With DFT (PBEsol), we obtain for ZrSi3C2Ge2 in R3m (pressurized to 10 GPa) a volume of 13.8 Å^3/atom.
With DFT (PBE), we obtain for TbSm2Mn2Ge3 in Cmcm a volume of 21.2 Å^3/atom.
With BLYP, we obtain for In2ZrN2S2 in P-6m2 (pressurized to 4 GPa) a volume of 18.3 Å^3/atom.
Calculations on Pt6ZnSn in P4/mmm (-2.4% strain applied along the [001] axis) with DFT (PBE) yield a volume of 15.9 Å^3/atom.
Calculations on AuCu3-type YSn3 in Pm-3m with CHGNet 0.3.0 (machine-learned potential) yield a volume of 26.2 Å^3/atom.
Calculations on KAu3S2 in C2/m (+0.75% strain applied along the [001] axis) with r2SCAN meta-GGA yield a volume of 26.3 Å^3/atom.
With r²SCAN+rVV10, we obtain for Nb2TeSe in P3m1 a volume of 21.0 Å^3/atom.
Calculations on InAl2As3 in P3m1 (under biaxial strain of -2% in the (0001) plane) with MACE-MPA-0 (machine-learned potential) yield a volume of 24.5 Å^3/atom.
Calculations on GaAlN2 in Pmn2_1 with DFT (PBE) yield a volume of 11.2 Å^3/atom.
Calculations on FeRu3PtNi3 in P-4m2 with DFT (PBE) yield a volume of 12.7 Å^3/atom.
Calculations on SnSi2O6 in C222 with rigid-ion Morse (force field) yield a volume of 16.8 Å^3/atom.
With PET-OMAD-S (machine-learned potential), we obtain for Au4O3S3 in C2 (under biaxial strain of +2% in the (001) plane) a volume of 17.1 Å^3/atom.
Calculations on HfZr2TiO8 in Cmm2 (under biaxial strain of +0.8% in the (001) plane) with PET-MAD-S 1.6+D3(BJ) (machine-learned potential) yield a volume of 12.2 Å^3/atom.
With PET-OMat-S (machine-learned potential), we obtain for KNaH2S2 in Pm a volume of 21.6 Å^3/atom.
Calculations on WMo7N8 in P3m1 with PET-OMAD-S (machine-learned potential) yield a volume of 9.8 Å^3/atom.
With DFT (PBE), we obtain for cubic zirconium mononitride a volume of 12.1 Å^3/atom. When it is measured, the volume is 11.99 Å³/atom (diffraction).
With r²SCAN+rVV10, we obtain for Cs2PtI6 (cesium hexaiodoplatinate) in Fm-3m (under biaxial strain of +2.4% in the (111) plane) a volume of 42.1 Å^3/atom. Measurements on unstrained Cs2PtI6 (Fm-3m) find a volume of 38.59 Å³/atom (diffraction).
With PET-OMAD-S (machine-learned potential), we obtain for NaW7 in P-4m2 (under biaxial strain of -3% in the (110) plane) a volume of 15.5 Å^3/atom.
With WC, we obtain for tetragonal potassium hexafluoroantimonate(V) in P4_2/mcm a volume of 17.6 Å^3/atom.
With PBE+D3(BJ), we obtain for stannite CZGSe in I-42m a volume of 21.9 Å^3/atom. In the lab, it shows a volume of 21.73 Å³/atom (diffraction).
Calculations on LiCuZr4Sb6 in I-42m with vdW-DF-cx yield a volume of 22.4 Å^3/atom.
With MACE-MPA-0 (machine-learned potential), we obtain for Li4H3O3Br in P21/m a volume of 12.9 Å^3/atom. In the lab, it shows a volume of 12.19 Å³/atom (diffraction).
Calculations on Ta3Nb4N7 in I4/mmm (I4/mmm order with 38% unlike pairs) with DFT (PBE) yield a volume of 10.8 Å^3/atom.
Calculations on Au2GeP2 in Cmcm with DFT (PBE) yield a volume of 20.2 Å^3/atom.